First-principles data

(010) Ca3Ga2Ge2 surface (Immm), 11.1 Å film by GGA-PBEsol -> density of states within about 0.2 eV of the Fermi level 0.434 states/eV per atom
TiMo3 (Fm-3m) by GGA-PBEsol -> density of states within about 0.2 eV of the Fermi level 0.778 states/eV per atom, mean Fermi velocity 5.731 10⁵ m/s
ilmenite-type CaSnO3, Se_O, 1 in 24 by r²SCAN -> theoretical widest gap near the Fermi level 2.900 eV, theoretical gap between filled and empty levels 2.900 eV; vs expt.: undoped CaSnO3 (R-3): band gap = 4.4 eV (powder, optical absorption)
Zr10IrSb5 (C2), neutral V_Sb (next to 2 Ir and 8 Zr), 32-atom cell by HSE -> density of states within about 0.4 eV of the Fermi level 0.626 states/eV per atom
Au4InSi (P-1) by HSE -> density of states within about 0.4 eV of the Fermi level 0.272 states/eV per atom
CaPtGeSi2 (I4mm), Zn substituting for Ge, 1 in 9 by GGA-PBEsol -> substitution energy 0.42 eV
CuSO3 (C2/m), neutral V_O (3-fold site), 30-atom cell by LDA -> net spin moment of the cell 0.000 μB, largest spin moment on one atom 0.000 μB
Y2Ni2Sn (Immm) by r²SCAN -> formation energy -0.60 eV/atom
Fe5Ge3 (P6_3/mcm) by r2SCAN+rVV10 -> density of states within about 0.4 eV of the Fermi level 0.676 states/eV per atom, spin polarisation near the Fermi level -51.55 %, largest spin moment on one atom 2.846 μB; vs expt.: Fe5Ge3 (B8_2, P63/mmc): ordered moment = 1.9 μB (for Fe, 0 K, 2d site)
Al2NP (Pmn2_1), neutral P_Al (4-fold site), 32-atom cell, from the pure elements by LDA (remark: doubtful: it includes the strain energy of another functional's geometry) -> formation energy 1.88 eV
Ba2SrSn2Sb4 (C2/m) by LDA -> density of states within about 0.2 eV of the Fermi level 0.273 states/eV per atom
ordered Mg0.5Zn0.5Te (Pnma), neutral V_Te (next to 1 Mg and 3 Zn), 32-atom cell, from the pure elements by LDA (remark: doubtful: it includes the strain energy of another functional's geometry) -> formation energy 3.36 eV
6R-TaSe2 (R3m), Al_Ta (site 1 of 2), 1 in 8 by r²SCAN (remark: doubtful: it includes the strain energy of another functional's geometry) -> substitution energy 0.51 eV
Sn3Ge4Si5 (Pm), B_Si (site 3 of 5), 1 in 10 by GGA-PBEsol -> density of states within about 0.4 eV of the Fermi level 0.144 states/eV per atom
(100) MgCuZn2Se4 surface (I-42m), 14.0 Å film by HSE -> work function 5.75 eV
CoPtSn8 (C222) by MACE-MPA-0 (machine-learned potential) -> shear modulus (Hill average) 23.90 GPa, Young's modulus (Hill average) 63.62 GPa, highest zone-centre vibration of the computed cell 183.5 cm⁻¹, energy of mixing from PtSn4 and CoSn4 in the Ccce structure -1.808 meV/atom, Poisson's ratio (Hill average) 0.331, longitudinal speed of sound in a polycrystal 3.334 km/s